S2Sb2Se (R-3m) (-2.25% biaxial strain in the (0001) plane) was studied in HSE06+D3, where its volume equals 25 Å³/atom.
cadmium metaphosphate (CdP2O6) (P-31m) was studied in r²SCAN+D4, where its volume equals 10 Å³/atom. When CdP2O6 (C2/c) is measured, the volume is 13.41 Å³/atom (296 K, diffraction).
Al3B2As5 (R3m) (-2.4% biaxial strain in the (10-10) plane) was studied in r²SCANh, where its volume equals 18 Å³/atom.
Mo2PtTa (Ama2) was studied in EAM (force field), where its volume equals 17 Å³/atom.
TaRh (Cmcm) was studied in DFT (PBEsol), where its volume equals 16 Å³/atom.
Au2Ga2ScY (P-3m1) was studied in r²SCAN+SOC, where its volume equals 19 Å³/atom.
Within HSE06 hybrid DFT, Au2HgScSi2 (P-6m2) (+3% biaxial strain in the (0001) plane) is found to have a volume of 19 Å³/atom.
Cl3Cs2Tl (Immm) (-0.75% biaxial strain in the (001) plane) was studied in PET-OMAD-S+D3(BJ) (machine-learned potential), where its volume equals 35 Å³/atom.
Within PET-OMAD-S (machine-learned potential), CLa5 (R-3m) is found to have a volume of 31 Å³/atom.
zinc monoselenide (ZnSe) (P3m1) was studied in PET-OMAD-S (machine-learned potential), where its volume equals 22 Å³/atom. In experiments on ZnSe (F-43m), the volume is 22.55 Å³/atom (diffraction).
Within PET-OMAD-S (machine-learned potential), AlSiCN (P3m1) is found to have a volume of 10 Å³/atom.
cadmium carbodiimide (CdCN2) (I-42d) was studied in DFT (PBEsol), where its volume equals 17 Å³/atom. When CdCN2 (R-3m) is measured, the volume is 13.10 Å³/atom (diffraction).
Within WC, As4BeGe2Zn (I-4) (-0.5% uniaxial strain along [110]) is found to have a volume of 21 Å³/atom.
Within r²SCAN+rVV10, AgCuPS4 (I-4) (-4.5% biaxial strain in the (001) plane) is found to have a volume of 21 Å³/atom.
Within B3PW91, AgTe2Y (P-3m1) is found to have a volume of 29 Å³/atom.
PdTiZr (P4/nmm) was studied in DFT (PBEsol), where its volume equals 17 Å³/atom.
Within DFT (PBEsol), AtH2Na3 (I4/mmm) (-1% biaxial strain in the (001) plane) is found to have a volume of 20 Å³/atom.
Pd4GeSi (P4mm) was studied in PET-OMat-S (machine-learned potential), where its volume equals 15 Å³/atom.
Within DFT (PBEsol), InNb6Ti (Pm-3) is found to have a volume of 18 Å³/atom.
Within HSE06 hybrid DFT, Co3Cu8Ni (P-3m1) is found to have a volume of 12 Å³/atom.
Cd3Pt4Cu (I4/mmm) was studied in r2SCAN meta-GGA, where its volume equals 16 Å³/atom.
Within DFT (PBEsol), AuAgIn2 (Pm) (remark: doubtful: it relaxed to a cell whose proportions differ from the given one's by over 8%) is found to have a volume of 20 Å³/atom.
Within r2SCAN meta-GGA, CGe3Pb2 (Cm) (at 2 GPa) is found to have a volume of 23 Å³/atom.
Within PET-MAD-S 1.6 (machine-learned potential), BaCaF4 (I41/amd) is found to have a volume of 16 Å³/atom.